First-principles data

Formula; Space group; Case; Method; Remark; Result; observed
ZrNbN2; P4/mmm; -3% uniaxial strain along [110]; PBEsol; -; density of states within about 0.2 eV of the Fermi energy 0.434 states/eV per atom; -
zinc-blende boron phosphide; -; -; PBEsol; -; mean clamped-ion dielectric constant 9.305; electronic permittivity = 8.6 (zincblende)
Ca3LaTaAl3O12; Amm2, No. 38; -; PBEsol; -; formation enthalpy -3.1 eV per atom; -
SnGe2Te3; I4/mmm; -; SevenNet-0 (machine-learned potential); -; cell volume per atom 29 Å³/atom; -
Ti2Ta2NbNi5; P4/mmm, No. 123; -; PBEsol; -; cell volume per atom 13 Å³/atom; -
ZrHf3O8; C222, No. 21; -; PBE; -; ε_s 14; -
BC2P; P2221, No. 17; uniaxially strained by -3.6% along [100]; GW (G₀W₀@PBE); -; theoretical electronic band gap 1.4 eV; -
Ba2ZrSnO6; Fm-3m, No. 225; -; r²SCAN; -; "mean clamped-ion dielectric constant 4.275; n_∞ (orientational average) 2.068; Δn (n_e − n_o) 0.000"; -
CuAl3; P4/mmm, No. 123; -; EAM (force field); without LO-TO splitting; highest phonon wavenumber at q = 0 (without LO–TO splitting) 289 cm^-1; -
LaBiAl2O6; I-42m, No. 121; uniaxially strained by -0.75% along [100]; PET-OMat-S (machine-learned potential); -; cell volume per atom 11 Å³/atom; -
Al3Ta3N8; Pm, No. 6; -; SevenNet-l3i5 (machine-learned potential); -; cell volume per atom 14 Å³/atom; -
Nb4AsP3; C2, No. 5; +0.75% (010) biaxial strain; PBEsol; -; "energy difference ΔE with respect to the unstrained lattice 1.973 meV atom⁻¹; avg. in-plane stress (+ = tension) 2.808 GPa"; -
praseodymium oxychloride; P4/nmm, No. 129; -; PBE; -; maximum spin magnetic moment on a single atom 1.962 Bohr magnetons; -
manganese(II) selenide; Fm-3m, No. 225; 3 GPa; PBEsol; -; "elastic stiffness c12 18.34 GPa; elastic stiffness c44 26.51 GPa; maximum spin magnetic moment on a single atom 3.921 Bohr magnetons; Voigt-Reuss-Hill Poisson ratio ν_VRH 0.249; polycrystalline longitudinal sound velocity 4.343 km/s; S-wave velocity of the polycrystalline material 2.509 km/s"; -
Ca2MnCoO6; P4/mmm, No. 123; -; PBEsol; -; cell volume per atom 10 Å³/atom; -
In3PAsBi; Pm; -; PBE; -; cell volume per atom 32 Å³/atom; -
Sn3SiGe4; P3m1; -1% biaxial strain in the (11-20) plane; GFN1-xTB (tight binding); -; "energy difference ΔE with respect to the unstrained lattice 1.062 meV atom⁻¹; avg. in-plane stress (+ = tension) -0.697 GPa"; -
InGaO3; Cm, No. 8; -; LDA; -; cell volume per atom 12 Å³/atom; InGaO3 (P63/mmc): volume = 11.42 Å³/atom (diffraction)
Mg5SeTe4; R3m; -; MACE-MPA-0 (machine-learned potential); -; lowest zone-centre optic mode frequency (negative when imaginary) 25.15 cm^-1; -
Co2FeTl; Fm-3m, No. 225; -; SevenNet-l3i5 (machine-learned potential); -; formation enthalpy 0.3 eV per atom; -
tantala; Cmmm, No. 65; +1% (100) biaxial strain; r2SCAN+rVV10; -; "hole effective mass (harmonic mean over directions) 2.155 mₑ; energy difference ΔE with respect to the unstrained lattice 4.127 meV atom⁻¹; avg. in-plane stress (+ = tension) 5.011 GPa"; -
gallium(II) telluride; R3m, No. 160; -; PET-MAD-S 1.6+D3(BJ) (machine-learned potential); -; cell volume per atom 30 Å³/atom; GaTe (C2/m): volume = 29.94 Å³/atom (diffraction)
Mo4Se7S; -; nanosheet, +2% equibiaxial in-plane strain; PBE; -; theoretical direct band gap 1.412 eV; -
Co4Ni3Cu; Pmmm, No. 47; -; PBE; -; "density of states within about 0.2 eV of the Fermi energy 1.185 states/eV per atom; spin polarization ratio near the Fermi energy -73.24 %; maximum spin magnetic moment on a single atom 1.771 Bohr magnetons"; -
Ta2CoNiSi2; R3m, No. 160; -; PET-OMat-S (machine-learned potential); without LO-TO splitting; highest phonon wavenumber at q = 0 (without LO–TO splitting) 346 cm^-1; -
PbSn4S5; I4/mmm, No. 139; -; PET-OMat-S (machine-learned potential); -; lowest zone-centre optic mode frequency (negative when imaginary) -56.65 cm^-1; -
BaCaTi2O6; P4/mmm, No. 123; -; PBEsol; -; average electron effective mass 0.55 mₑ; -
SnSiO4; P21/c; -; rigid-ion Morse (force field); -; cell volume per atom 10 Å³/atom; -
Cu2SnPAs; P4mm, No. 99; -; PET-OMat-S (machine-learned potential); -; formation enthalpy 0.1 eV per atom; -
anti-CdI2-type tantalum hemicarbide; -; -0.5% (0001) biaxial strain; LDA; -; "energy difference ΔE with respect to the unstrained lattice 1.275 meV atom⁻¹; avg. in-plane stress (+ = tension) -3.099 GPa"; -
AgInSe2; R-3m; -; PET-MAD-S 1.6 (machine-learned potential); -; formation enthalpy -0.5 eV per atom; AgInSe2 (I-42d): formation enthalpy = -241.8 kJ/mol
SnSi7; P-43m; +1.5% uniaxial strain along [110]; r²SCAN; -; lowest zone-centre optic mode frequency (negative when imaginary) 107.5 cm^-1; -